First-principles data

According to AM05, Li2TaNbO6 [R3, #146] has a G_Hill of 75.90 GPa, a Young's modulus (Voigt–Reuss–Hill average) of 185.9 GPa, a νH of 0.225, a polycrystalline longitudinal sound velocity of 5.978 km s⁻¹, a transverse sound velocity vt of the polycrystalline aggregate of 3.563 km s⁻¹ and a Debye temperature ΘD from the average sound velocity of 533.6 K.
At the DFT-PBE level, Pb3Sn2S2Se3 [R-3m, #166] shows a formation energy from the elements of -0.50 eV per atom.
At the SCAN level, Rb2Sn2O3 [R-3m, #166] shows an atomic volume of 23.0 A^3/atom. In the lab, it shows a volume of 23.07 Å³/atom (diffraction).
At the DFT (LDA) level, GaN [R-3m, #166] shows a theoretical band gap of 0.83 eV. Experiment gives GaN (2H, P63mc) a band gap of 3.39 eV (direct).
At the DFT-PBEsol level, a neutral titanium monovacancy in D022 TiAl3 (36-atom simulation cell) shows a density of states N(E) averaged over approximately EF ± 0.4 eV of 0.452 states/eV per atom.
According to PBE+D3(BJ), a (0001) slab of α-quartz SiO2 [P3221, #154] (slab thickness = 5.5 Å) has an ionization potential (IP) of 8.25 eV. When SiO2 (amorphous) is measured, the ionisation energy is 9.4 eV.
At the TPSS level, tin replacing aluminum in C15 CaAl2 [Fd-3m, #227] (1 in every 16 substituted) (remark: doubtful: it includes the strain energy of another functional's geometry) shows a substitution energy of -0.29 eV.
At the DFT-PBEsol level, a (010) slab of LiBO2 [P21/c, #14] (slab thickness = 10.9 Å) shows an E_vac − E_CBM of 1.16 eV.
At the DFT-PBEsol level, the (11-20) surface of Au2In3Sn [R3m] (9.3 Å film) shows a nearest-neighbor distance averaged over all atoms of 2.813 angstrom, a z_max − z_min of the slab's atomic positions of 7.245 angstrom and a closest atom–atom distance of 2.760 angstrom.
According to DFT-r2SCAN, a neutral silicon monovacancy in CoNiSi4 [P4/mmm, #123] (24-atom simulation cell) has a density of states N(E) averaged over approximately EF ± 0.4 eV of 0.286 states/eV per atom.
According to DFT-r2SCAN, Na3YIn2S6 [C2/m, #12] has a mixing energy relative to NaInS2 and NaYS2 in the R-3m structure of 21.31 meV atom⁻¹.
According to DFT (LDA), a slab cut parallel to the (001) plane of Ti2Zn (~11 Å thick, outermost Ti replaced by Zr) has a density of states N(E) averaged over approximately EF ± 0.2 eV of 0.982 states/eV per atom.
At the MACE-MPA-0 (machine-learned potential) level, HfSnGeSiO8 [Imm2, #44] (remark: doubtful: the cell and its end members may not have kept one structure) shows a mixing energy relative to Sn2GeSiO8 and Hf2GeSiO8 in the Imm2 structure of 4.143 meV atom⁻¹.
According to SevenNet-l3i5+D3(BJ) (machine-learned potential), In4TeSeS2 [Cm, #8] (remark: without LO-TO splitting) has a maximum zone-center phonon frequency (no LO-TO splitting) of 268 cm-1.
According to DFT-PBEsol, carbon replacing nitrogen in rock-salt AlN (12.5% C doping) has a theoretical largest energy gap near the Fermi level of 3.619 eV and a theoretical highest occupied to lowest unoccupied eigenvalue gap of 0.000 eV. In experiments on undoped AlN (P63mc), the band gap is 5.9 eV.
At the DFT-PBE level, a (11-20) film of AlBN2 (about 7 Å thick) shows a unit-cell parameter a of 4.688 angstrom, a b of 4.973 angstrom, a nearest-neighbor distance averaged over all atoms of 1.597 angstrom and a thickness between the outermost atoms of 6.008 angstrom.
According to HSE06@PBE, La2Zr2O7 [Fd-3m, #227] has a theoretical largest energy gap near the Fermi level of 5.714 eV and a theoretical highest occupied to lowest unoccupied eigenvalue gap of 5.714 eV.
At the RPBE level, MoN [P63/mmc] shows a density of states N(E) averaged over approximately EF ± 0.4 eV of 0.418 states/eV per atom.
At the HSE03 level, Sr4Se3S [Pm-3m] (remark: doubtful: it includes the strain energy of another functional's geometry) shows a mixing energy relative to SrSe and SrS in the Fm-3m structure of 10.51 meV atom⁻¹.
At the DFT-r2SCAN level, MgAl [Pmma, #51] shows an atomic volume of 18.8 A^3/atom.
At the DFT-PBEsol level, double perovskite Ba2LiOsO6 shows a highest spin magnetic moment among all atomic sites of 0.000 μB.
At the DFT-PBE level, the (110) surface of PtNi4Al5 [P4/mmm] (6.1 Å film) shows a theoretical band gap of 0.00 eV.
According to PBE+D3(BJ), a sheet of Sb4Se3Te3 [P-1] (2 layers) has a cleavage energy Ecl of 0.42 J m-2.
At the DFT-PBEsol level, NaCl-type KH shows an atomic volume of 22.0 A^3/atom. In the lab, it shows a volume of 23.15 Å³/atom (diffraction).
According to revPBE, a (11-20) slab of PbCdSeTe [R3m, #160] (slab thickness = 8.7 Å) (remark: doubtful: it includes the strain energy of another functional's geometry) has an E_surf of 0.01 J m-2.
According to DFT-PBEsol, arsenic replacing germanium (site 2 of 3) in ordered Ge0.3Si0.7 [R3m, #160] (1 in every 9 substituted) (remark: doubtful: it includes the strain energy of another functional's geometry) has a substitution energy of 0.50 eV.
At the PBE+U level, nitrogen replacing carbon (next to 1 Si and 3 Ti) in TiSi2C3 [P63mc, #186] (16.7% N doping) (remark: doubtful: the moment doesn't fit the electron count, so bands are partly filled on this k-mesh) shows a net spin magnetization integrated over the cell of 0.880 μB and a highest spin magnetic moment among all atomic sites of 0.511 μB.
At the DFT-PBEsol level, a (010) slab of ferroelectric NaNO2 (slab thickness = 8.1 Å) shows an ionization potential (IP) of 6.14 eV.
At the r2SCAN+D3(BJ) level, Bi2Sb2SeTe5 [Pm, #6] shows a formation energy from the elements of -0.23 eV per atom.
At the PET-OMat-S (machine-learned potential) level, a neutral tellurium monovacancy in ordered GeS0.5Te0.5 [Pm, #6] (32 atoms per supercell, pure elements as reference) shows a formation energy E_f of 1.29 eV.
According to DFT-PBEsol, a neutral oxygen monovacancy (4-fold site) in YNbO4 [P2/c, #13] (24-atom simulation cell) has a theoretical largest energy gap near the Fermi level of 2.237 eV and a theoretical highest occupied to lowest unoccupied eigenvalue gap of 0.857 eV. Measurements on undoped YNbO4 (C2/c) find an optical gap of 4.4 eV (luminescence excitation spectrum).
According to WC, Au [Fm-3m] (remark: doubtful) has a density of states N(E) averaged over approximately EF ± 0.4 eV of 0.351 states/eV per atom.